First-principles data

With r2SCAN+D3(BJ), we obtain for InGa<sub>7</sub>Se<sub>5</sub>S<sub>3</sub> (P3m1) ((0001) biaxial strain, ε = -3%) an average electron effective mass of 0.66 m_0.

With rev-vdW-DF2, we obtain for SnGeBi<sub>4</sub>Te<sub>8</sub> (Cm) (+3% strain along [010], no Poisson relaxation) an E(ε) − E(0) of 5.958 meV/atom and a uniaxial stress σ (positive in tension) of 1.900 GPa.

Calculations on CuSiO<sub>3</sub> (R3c) with DFT (PBEsol) yield a G<sub>Hill</sub> of 84.84 GPa, a Hill Young's modulus E<sub>H</sub> of 227.5 GPa, a C<sub>11</sub> of 424.9 GPa, a C<sub>12</sub> of 217.7 GPa, a C<sub>13</sub> of 127.8 GPa and a C<sub>33</sub> of 371.9 GPa.

With rigid-ion Morse (force field), we obtain for Ba6SnO8 (Fm-3m) (+3% biaxial strain in the (001) plane, other dimensions held) an E(ε) − E(0) of 15.34 meV/atom and an average of the two in-plane principal stresses (tension taken as positive) of 3.604 GPa.

With r2SCAN meta-GGA, we obtain for HfRhP (Pnma) (+1.5% biaxial strain in the (001) plane) a cell parameter a of 6.549 Å, a cell parameter along the b axis of 3.824 Å, a length of lattice vector c of 7.296 Å, a mass density of 11.35 g cm⁻³, a ⟨d<sub>NN</sub>⟩ of 2.501 Å and a d<sub>min</sub>(Rh–first shell) of 2.413 Å.

Calculations on ScAg2GaS4 (P1) with r2SCAN meta-GGA yield a formation energy of -0.96 eV atom⁻¹.

With r2SCAN meta-GGA, we obtain for intermetallic HfAu<sub>5</sub>Zn<sub>4</sub> (P4/mmm) ((001) biaxial strain, ε = -1%) (remark: doubtful) an E(ε) − E(0) of 1.193 meV/atom.

With DFT (PBEsol), we obtain for chalcopyrite ZnGeAs<sub>2</sub> (+2.4% strain along [100], no Poisson relaxation) an E(ε) − E(0) of 3.978 meV/atom and a uniaxial stress σ (positive in tension) of 2.376 GPa.

Calculations on Li2Ti3VO8 (P4332) with DFT (PBEsol) (remark: not the ground state) yield a formation energy of -2.82 eV atom⁻¹.

With HSE12s, we obtain for intermetallic Rh<sub>4</sub>CuAl<sub>3</sub> (Pmmm) (under an applied pressure of 1.5 GPa) an electronic DOS in a window of about ±0.2 eV centered on the Fermi energy of 0.243 states/eV per atom.

With rev-vdW-DF2, we obtain for HAlS<sub>2</sub> (Pmn2<sub>1</sub>) (remark: doubtful) an optical reflectance for 589 nm light of 19.38 %, a real part of the complex refractive index at 589 nm of 2.573 and an optical constant k at λ = 589 nm of 0.000.

Calculations on the tantalum platinum sulfide TaPtS<sub>4</sub> (P2/m) with rVV10 yield a lowest zone-center optical phonon frequency (negative if imaginary) of -83.29 cm^-1.

Calculations on Ba2GaNbO6 (Fm-3m) with r2SCAN meta-GGA yield a formation energy of -2.99 eV atom⁻¹.

Calculations on the lithium lanthanum oxide LiLaO<sub>2</sub> (P4/nmm) with r2SCAN meta-GGA yield an average volume per atom of 14.4 Å3/atom.

With SCAN, we obtain for Si<sub>3</sub>Ge<sub>5</sub> (P-43m) an average volume per atom of 21.6 Å3/atom.

Calculations on the yttrium scandium oxide Y<sub>2</sub>Sc<sub>2</sub>O (P4/mmm) (under an applied pressure of 4 GPa) with r2SCAN-L yield an average volume per atom of 20.6 Å3/atom.

Calculations on Na<sub>2</sub>BrI (P4/mmm) with DFT (PBEsol) yield a mass density of 3.555 g cm⁻³, a ⟨d<sub>NN</sub>⟩ of 3.085 Å, a cell parameter a of 4.375 Å, a length of lattice vector c of 6.169 Å and a smallest separation between any sodium atom and another atom of 3.085 Å.

With r2SCAN+rVV10, we obtain for Ar (Fm-3m) (at 4 GPa) an average electron effective mass of 0.47 m_0. Measurements on Ar (solid, Fm-3m) at ambient pressure find an electron mass of 0.45 m_e (from Wannier series of methyl iodide impurity, impurity absorption spectra).

With r2SCAN meta-GGA, we obtain for the iron palladium platinum telluride Fe<sub>2</sub>PdPtTe<sub>8</sub> (C2/m) ((001) biaxial strain, ε = -1%) (remark: doubtful) an E(ε) − E(0) of 0.924 meV/atom and an average of the two in-plane principal stresses (tension taken as positive) of -0.609 GPa.

Calculations on In<sub>3</sub>GaS<sub>4</sub>Te<sub>2</sub> (Cm) (under an applied pressure of 6 GPa) with r2SCAN meta-GGA yield a longest Te bond length in the first coordination shell of 2.723 Å and a volume strain ε<sub>V</sub> of -15.58 %.

With DFT-LDA, we obtain for FeNb2S6 (Cm) (remark: doubtful) a hole effective mass (harmonic mean over directions) of 2.113 m_0.

Calculations on B<sub>4</sub>BiAsSb<sub>2</sub> (Amm2) ((001) biaxial strain, ε = -1.6%) with HLE17 yield a median ħω of optical transitions of 4.788 eV.

Calculations on C<sub>4</sub>H<sub>10</sub>N<sub>2</sub>O<sub>4</sub> (P2<sub>1</sub>2<sub>1</sub>2<sub>1</sub>) ((001) biaxial strain, ε = -1%) with r2SCAN+D3(BJ)-ATM yield an average volume per atom of 7.7 Å3/atom. As measured, unstrained C4H10N2O4 (P212121) has a volume of 8.11 Å³/atom (diffraction).

Calculations on intermetallic Ni<sub>3</sub>Pd<sub>3</sub>Sn<sub>2</sub> (P2<sub>1</sub>/m) (under +3% shear between [001] and [010]) with r2SCAN meta-GGA yield a ⟨d<sub>NN</sub>⟩ of 2.590 Å, a d<sub>min</sub>(Sn–first shell) of 2.538 Å and a longest Sn bond length in the first coordination shell of 3.239 Å.

Calculations on the calcium palladium oxide CaPdO<sub>3</sub> (P6<sub>3</sub>/mmc) with SevenNet-0 (machine-learned potential) (remark: without LO-TO splitting) yield a highest optical phonon frequency at Γ of 651 cm^-1.

Calculations on intermetallic Fe<sub>6</sub>CoPt<sub>2</sub>Ni (P4mm) with SevenNet-l3i5 (machine-learned potential) yield a lowest zone-center optical phonon frequency (negative if imaginary) of 44.53 cm^-1.

Calculations on C5FeO5 (C2/c) (at 0.5 GPa) with mBEEF yield an average electron effective mass of 3.61 m_0.

With EAM (force field), we obtain for intermetallic TaCo<sub>4</sub>Cu (F-43m) a polycrystalline P-wave velocity of 4.875 km/s, a transverse acoustic velocity v<sub>T</sub> in polycrystalline form of 2.452 km/s and a Debye temperature Θ<sub>D</sub> from the average sound velocity of 353.9 K.

Calculations on the gadolinium cobalt germanide GdCoGe<sub>3</sub> (I4mm) with SevenNet-l3i5 (machine-learned potential) yield a formation energy of -0.56 eV atom⁻¹.

Calculations on intermetallic MgIn<sub>7</sub> (Fm-3m) with SevenNet-l3i5 (machine-learned potential) yield an average volume per atom of 26.7 Å3/atom.

With PBEsol+D3, we obtain for In2PbS5 (P1) (on the lattice of In2SnS5) an average electron effective mass of 0.32 m_0.

Calculations on the zirconium tin selenide ZrSn<sub>3</sub>Se<sub>8</sub> (P-3m1) (under +1.12% shear between [11-20] and [0001]) with HSE06+D3 yield a calculated band gap of 0.93 eV.